Crystal  Symmetry  System  experimental value  Method  Computed smallest direct gap [eV]
InAl2N3  P3m1  +3% uniaxial strain along [11-20]  -  PBE  1.026
SnCdO2  -  sheet  -  r²SCAN  2.678
Al3InN4  Cm  -  -  HSE06@PBE  3.495
2H-tungsten(IV) selenide  -  -  smallest direct gap 1.69 eV (0 K, reflectance of the A exciton)  PBE0@PBE  2.842